Computed values

At the DFT (PBEsol) level, In2Ga3As3Bi2 (R3m, no. 160) shows a volume of 28 Å3/atom. According to PET-MAD-S 1.6 (machine-learned potential), ordered GaP0.75As0.25 (P3m1, no. 156) (-0.5% biaxial strain parallel to (11-20)) has a volume of 21 Å3/atom. According to DFT (PBEsol), sodium gold bromide (Na2AuBr) (Fm-3m, no. 225) has a volume of 24 Å3/atom. According to HISS, La2Rh2AlSi (P4mm) has a volume of 22 Å3/atom. At the r2SCAN meta-GGA level, α-GeTe (uniaxial [1-100] strain of +0.5%) shows a volume of 28 Å3/atom. In experiments on unstrained GeTe (Fm-3m), the volume is 26.81 Å³/atom (diffraction). At the modified Tersoff (force field) level, Si (P21/m) (at 8 GPa) shows a volume of 19 Å3/atom. In experiments on Si (Fd-3m) at ambient pressure, the volume is 20.02 Å³/atom (300 K, diffraction). At the r2SCAN meta-GGA level, lanthanum gallium nitride (La4Ga2N) (I4/mmm, no. 139) shows a volume of 28 Å3/atom. At the MS1 level, the Ti-Co-In compound TiCo2In (Fm-3m, no. 225) (remark: doubtful) shows a volume of 14 Å3/atom. At the HSE06 hybrid DFT level, the Zr-Mo-Sn compound Zr6MoSn (Pm-3, no. 200) shows a volume of 22 Å3/atom. At the PBEsol+D3(BJ) level, CsCaBrCl2 (P4/mbm, no. 127) shows a volume of 30 Å3/atom. At the HISS level, the Sc-Cu-Al compound Sc3CuAl2 (P4/mmm, no. 123) shows a volume of 19 Å3/atom. According to r2SCAN+rVV10, BN (Fmm2) has a volume of 9 Å3/atom. As measured, BN (F-43m) has a volume of 5.91 Å³/atom (diffraction). According to PET-OMat-S (machine-learned potential), NiAs-type AuSn (+2.4% biaxial strain parallel to (0001)) has a volume of 25 Å3/atom. Experimentally, unstrained AuSn (P63/mmc) has a volume of 22.35 Å³/atom (diffraction). At the r2SCAN meta-GGA level, SrCa3Te2S2 (Cmmm, no. 65) (+0.75% biaxial strain parallel to (001)) shows a volume of 29 Å3/atom. At the r2SCAN meta-GGA level, Zr2VC3 (P-3m1) shows a volume of 12 Å3/atom. According to PET-MAD-S 1.6 (machine-learned potential), wurtzite MgO (P63mc) has a volume of 12 Å3/atom. Measurements on MgO (Fm-3m) find a volume of 9.34 Å³/atom (diffraction). At the DFT (PBEsol) level, ordered Hg0.25Zn0.75S (P-43m, no. 215) shows a volume of 21 Å3/atom. According to r2SCAN meta-GGA, In3AlPAs3 (R3m, no. 160) (uniaxial [1-100] strain of +3%) has a volume of 27 Å3/atom. According to HSE06+D3(BJ), titanium sulfide (TiS2) (Cm, no. 8) has a volume of 18 Å3/atom. Experiment gives TiS2 (C2/m) a volume of 39.12 Å³/atom (diffraction). At the optB86b-vdW level, the La-Y-Cd compound LaY4Cd (P4/mmm, no. 123) shows a volume of 30 Å3/atom. At the r2SCAN meta-GGA level, K5H4Cl (Immm) shows a volume of 25 Å3/atom. At the PET-MAD-S 1.6+D3(BJ) (machine-learned potential) level, MgCdSTe (Pmm2, no. 25) (-4.5% biaxial strain parallel to (001)) shows a volume of 27 Å3/atom. According to vdW-DF-cx, calcium cadmium antimonide (CaCd2Sb2) (P-3m1, no. 164) (at 2 GPa) has a volume of 27 Å3/atom. As measured, CaCd2Sb2 (P-3m1) at ambient pressure has a volume of 28.44 Å³/atom (diffraction). At the optB88-vdW level, AgCuAlGaTe4 (I-4) shows a volume of 30 Å3/atom. According to r2SCAN meta-GGA, Ti2Ag2NiCuZn2 (P-4m2, no. 115) has a volume of 14 Å3/atom. At the DFT (PBEsol) level, the La-Al-Sn compound LaAlSn (P-6m2, no. 187) shows a volume of 26 Å3/atom. At the r2SCAN meta-GGA level, barium zirconium oxide (BaZrO3) (Cmmm, no. 65) shows a volume of 15 Å3/atom. Measurements on BaZrO3 (Pm-3m) find a volume of 14.73 Å³/atom (diffraction). At the HSE06 hybrid DFT level, HfZn2 (P-3m1) shows a volume of 17 Å3/atom. As measured, HfZn2 (Fd-3m) has a volume of 16.34 Å³/atom (diffraction). At the r2SCAN+SOC level, the Hf-Ga-Pb compound Hf4GaPb (I422, no. 97) shows a volume of 21 Å3/atom. At the r2SCAN meta-GGA level, indium gallium aluminum antimonide (InGa2Al2Sb5) (Imm2, no. 44) shows a volume of 30 Å3/atom. At the HSE06 hybrid DFT level, Lu2RhNi3 (R-3m) shows a volume of 15 Å3/atom. According to HSEsol, Au2Ge2BiSb (Pm, no. 6) (remark: doubtful: it relaxed to a cell whose proportions differ from the given one's by over 8%) has a volume of 22 Å3/atom.